Q: What does RPBE//rev-vdW-DF2 give for Si2Ta(10-12) surface in P6_422, No. 181 (outer planes as cut: Si/TaSi/Ta/TaSi at depths of 0.0/0.4/0.8/1.3 Å) (remark: not checked against measurements)?
A: The work function Φ is 4.20 eV.
Experiment gives Si2Ta (P6222) a work function of 4.71 eV (298 K).

Task: estimate the LDA on rescaled PBEsol geometries result for the (553) surface of CoSi2 (fluorite structure, unreconstructed, terrace ending in a whole Si-Co-Si layer, vicinal to (111), lowest-energy edge termination in PBEsol at midway chemical potentials, whose least coordinated atom is Co with 6 neighbours, stoichiometric) (remark: not checked against measurements).
Answer: work function Φ 5.19 eV

Q: What does optB88-vdW//rev-vdW-DF2 give for Rh2Si(101) surface in Pnma, No. 62 (outer planes as cut: Rh/Si/Rh/Rh at depths of 0.0/0.4/0.6/0.8 Å, axes: 5.5 × 3.9 × 7.4 Å) (remark: not checked against measurements)?
A: The work function Φ is 5.01 eV.

Q: What does DFT (PBEsol) give for the (100) surface of Mo in Im-3m (unreconstructed) (remark: not checked against measurements)?
A: The work function Φ is 3.97 eV.
As measured, it has a work function of 4.3 eV (bcc, (100) face, field emission).

Q: What does r2SCAN+rVV10//rev-vdW-DF2 give for Ni2Si(012) surface in Pnma, No. 62 (outer planes as cut: Si/Si/Ni/Ni at depths of 0.0/0.1/0.4/0.5 Å, axes: 5.0 × 3.7 × 7.0 Å) (remark: not checked against measurements)?
A: The work function Φ is 5.07 eV.
In experiments on Ni2Si (Pnma), the work function is 4.94 eV.

Task: estimate the LDA on rescaled PBEsol geometries result for Cu(401) surface in Fm-3m, No. 225 (miscut from (100), without reconstruction) (remark: not checked against measurements).
Answer: work function Φ 4.75 eV
Measurements on Cu (Fm-3m) find a work function of 4.7 eV (photoelectric).

Q: What does r2SCAN+rVV10//rev-vdW-DF2 give for HfSi(011) surface in Pnma, No. 62 (outer planes as cut: Hf2/Si2/Si2/Hf2 at depths of 0.0/0.8/1.5/2.3 Å, axes: 6.9 × 3.8 × 5.2 Å) (remark: not checked against measurements)?
A: The work function Φ is 3.42 eV.

Task: estimate the r2SCAN+rVV10 on rescaled PBEsol geometries result for the (111) surface of Pb in Fm-3m (unreconstructed) (remark: not checked against measurements).
Answer: work function Φ 3.85 eV
In experiments on it, the work function is 4.05 eV (single crystal, (111) face, angle-resolved photoemission).

Q: What does DFT (PBEsol) give for Si-alloyed Al(111), with a top-layer Si fraction of 0.25 (remark: the added element's arrangement is assumed)?
A: The work function Φ is 4.13 eV.

Q: What does RPBE on rescaled PBEsol geometries give for the (4-1-30) surface of Ru in P63/mmc (unreconstructed, terrace ending in a close pair of planes, vicinal to (10-10), lowest-energy edge termination in PBEsol, whose least coordinated atom is Ru with 7 neighbours) (remark: not checked against measurements)?
A: The work function Φ is 4.40 eV.
In the lab, Ru (hcp, P63/mmc) shows a work function of 4.52 eV (photoelectric).

Q: What does RPBE//rev-vdW-DF2 give for Mo3Si(211) surface in Pm-3n, No. 223 (outer planes as cut: Mo2Si2/Mo2/Mo2/Mo2Si2 at depths of 0.0/0.5/1.5/2.0 Å) (remark: not checked against measurements)?
A: The work function Φ is 3.90 eV.

Task: estimate the RPBE//rev-vdW-DF2 result for SiTi(011) surface in Pnma, No. 62 (outer planes as cut: Ti2/Ti2/Si2/Si2 at depths of 0.0/0.7/1.5/2.1 Å, axes: 6.5 × 3.6 × 5.0 Å) (remark: not checked against measurements).
Answer: work function Φ 3.56 eV

Task: estimate the DFT (r2SCAN) result for cleavage through a sheet of Ge on Rh sites in the (111) plane of Rh in Fm-3m (4.0 Ge per nm² or 1 per 4 primitive cells of the plane, neutral cell, cut between atomic planes 2.19 Å apart, with Ge on the relaxed surface after cleaving).
Answer: work function Φ (of the face with Ge) 4.93 eV

Q: What does RPBE//rev-vdW-DF2 give for Al2Cu(111) surface in I4/mcm, No. 140 (outer planes as cut: Cu2/Al/Al2/Al at depths of 0.0/0.2/0.8/1.4 Å, axes: 6.0 × 6.0 × 4.9 Å) (remark: not checked against measurements)?
A: The work function Φ is 4.22 eV.

Q: What does optB88-vdW//rev-vdW-DF2 give for AlCu(110) surface in C2/m, No. 12 (outer planes as cut: Cu/Cu/Cu/Al at depths of 0.0/0.4/0.8/1.0 Å, axes: 12.1 × 4.1 × 6.9 Å) (remark: not checked against measurements)?
A: The work function Φ is 4.61 eV.

Task: estimate the rev-vdW-DF2 result for the (210) surface of Al3Sc in Pm-3m (outer planes as cut: AlSc/Al2/AlSc/Al2 at depths of 0.0/0.9/1.8/2.7 Å) (remark: not checked against measurements).
Answer: work function Φ 3.38 eV

Q: What does RPBE//rev-vdW-DF2 give for ScSi(021) surface in Cmcm, No. 63 (outer planes as cut: Si/Sc/Sc/Si at depths of 0.0/1.1/1.3/2.4 Å, axes: 4.0 × 9.9 × 3.7 Å) (remark: not checked against measurements)?
A: The work function Φ is 4.29 eV.

Task: estimate the DFT (PBEsol) result for cleavage through a sheet of Y on Co sites in the (0001) plane of Co in P6_3/mmc, No. 194 (Γ_Y = 4.78 nm⁻² (1 per 4 primitive 2D cells), cell charge q = 0, cut between atomic planes spaced by 1.98 Å, post-cleavage state with Y on the geometry-optimized surface).
Answer: work function Φ (of the face with Y) 2.37 eV

Task: estimate the r2SCAN+rVV10 on rescaled PBEsol geometries result for AlNi(210) surface in Pm-3m, No. 221 (miscut from (110), not reconstructed, second most favorable edge in PBEsol at the middle of the chemical potential range, most undercoordinated atom Ni with 8 neighbors, 0.5 Al atoms per period short of the bulk-plus-terrace count) (remark: not checked against measurements).
Answer: work function Φ 4.66 eV
When AlNi (Pm-3m) is measured, the work function is 4.8 eV (single crystal, (110) face).

Task: estimate the DFT (PBEsol) result for a pseudomorphic niobium monolayer on tantalum (110) (remark: the added element's arrangement is assumed).
Answer: work function Φ 4.63 eV

Q: What does optB88-vdW//rev-vdW-DF2 give for Pd2Si(10-10) surface in P-62m, No. 189 (outer planes as cut: Si/Pd/Pd2Si/Pd at depths of 0.0/0.4/1.9/3.4 Å) (remark: not checked against measurements)?
A: The work function Φ is 4.82 eV.
In experiments on Pd2Si (P-62m), the work function is 5.1 eV.

Q: What does rev-vdW-DF2 give for PtSi(201) surface in Pnma, No. 62 (outer planes as cut: Pt/Si/Pt/Pt at depths of 0.0/0.2/0.3/1.3 Å, axes: 5.7 × 3.6 × 6.0 Å) (remark: not checked against measurements)?
A: The work function Φ is 5.31 eV.
Experimentally, PtSi (Pnma) has a work function of 5.4 eV (300 K).

Task: estimate the r2SCAN on r2SCAN+rVV10 geometries result for Pt(111), with a quarter layer of O in fcc hollows (2×2).
Answer: work function Φ 5.87 eV

Q: What does rev-vdW-DF2 give for Al3Ta(103) surface in I4/mmm, No. 139 (outer planes as cut: Ta/Al/Al/Al at depths of 0.0/0.6/1.1/1.7 Å, axes: 3.8 × 3.8 × 8.6 Å) (remark: not checked against measurements)?
A: The work function Φ is 4.05 eV.
As measured, Al3Ta (phase not stated) has a work function of 3 eV (1500 K, approximate).